DFT results

Stillinger-Weber (force field) run on ordered Cd₀.₄Hg₀.₆Te [I4̄m2] finished: volume = 33.8 Å³ per atom
rev-vdW-DF2 run on manganese diselenide (MnSe₂) [P3̄m1] finished: volume = 19.9 Å³ per atom; vs expt.: MnSe2 (Pa-3): volume = 22.02 Å³/atom (diffraction)
PBEsol run on ordered TiGe₀.₄Si₀.₆ [P2/m] finished: volume = 14.6 Å³ per atom
PBEsol run on CdAl4Sb4Se [R3m] finished: volume = 29.1 Å³ per atom
vdW-DF3-opt1 run on SrCuSi [P6₃/mmc] finished: volume = 22.1 Å³ per atom
PBEsol run on CuIrCoSn [F4̄3m] finished: volume = 13.8 Å³ per atom
rev-vdW-DF2 run on HNiO2 [Pmn21] finished: volume = 8.3 Å³ per atom
MACE-MPA-0 (machine-learned potential) run on Sr6ZnAl [Pmmm] finished: volume = 41.7 Å³ per atom
PET-OMat-S (machine-learned potential) run on NiBeZn2S4 [I-42m] finished: volume = 18.0 Å³ per atom
HSE06 run on PdIn [Pm3̄m], (111) biaxial strain, ε = -1.5% finished: volume = 17.3 Å³ per atom
r²SCAN run on BaPd2Ga [R-3m] finished: volume = 23.7 Å³ per atom
r²SCAN+rVV10 run on Fe₇Cu [Fm3̄m] finished: volume = 11.9 Å³ per atom
PBEsol run on Ag2ZnI4 [Aem2] finished: volume = 33.8 Å³ per atom
PBEsol run on GeSn8C [R3m], at 1.5 GPa finished: volume = 28.8 Å³ per atom
HSE06 run on Pd₃Sn [Fm3̄m] finished: volume = 16.1 Å³ per atom; vs expt.: Pd3Sn (Pm-3m): volume = 15.61 Å³/atom (diffraction)
r²SCAN+D3(BJ) run on nitrogen(IV) oxide (NO₂) [P2₁/c] finished: volume = 12.2 Å³ per atom; vs expt.: volume = 13.54 Å³/atom (228 K, diffraction)